{"formula": "Rb4HIBr2", "sg": "P2/m", "xc": "PBEsol+D3(BJ)", "remark": "doubtful: it includes the strain energy of another functional's geometry", "formation energy [eV/atom]": -1.45}
{"formula": "InGa3AsBi3", "sg": "Amm2", "case": "-0.5% biaxial strain in the (001) plane", "xc": "r²SCAN", "remark": "without LO-TO splitting", "highest zone-center phonon frequency [cm-1]": 216}
{"formula": "Al2Sn2SeS3", "sg": "Fmm2", "xc": "HSE", "density of states within about 0.4 eV of the Fermi level [states/eV per atom]": 0.255, "highest zone-centre vibration of the computed cell [cm⁻¹]": 477.2, "energy of mixing from AlSnS2 and AlSnSe2 in the I4/mcm structure [meV/atom]": -0.140}
{"formula": "MgHgZnS3", "sg": "Imm2", "xc": "GGA-PBEsol", "mean electron effective mass [m_e]": 0.15}
{"formula": "La2OTeS", "sg": "Ima2", "xc": "SCAN+rVV10", "volume [Å³/atom]": 25.3}
{"formula": "CsCuC2", "sg": "P4_2/mmc", "xc": "PET-MAD-S 1.6 (machine-learned potential)", "formation energy [eV/atom]": 0.17}
{"formula": "Sc4La3BiO12", "sg": "P1", "case": "+2% equibiaxial strain in (001)", "xc": "GGA-PBEsol", "remark": "without LO-TO splitting", "highest zone-center phonon frequency [cm-1]": 662}
{"formula": "Hf5W", "sg": "P4/mmm", "xc": "r²SCAN", "volume [Å³/atom]": 21.1}
{"formula": "B12AsP", "sg": "R3m", "xc": "LDA+SOC", "mean electron effective mass [m_e]": 0.37}
{"formula": "HgBe3Se3Te", "sg": "P3m1", "xc": "HSE", "lowest optical phonon at the zone centre (negative if imaginary) [cm⁻¹]": 16.57}
{"formula": "half-Heusler ScPdSb", "sg": "F-43m", "xc": "HSE", "theoretical band gap [eV]": 0.47, "experiment": "band gap 0.23 eV"}
{"formula": "SnSiC", "sg": "P-3m1", "case": "uniaxial strain ∥ [1-100]: +3%", "xc": "r²SCAN", "mean transverse strain [%]": -0.461}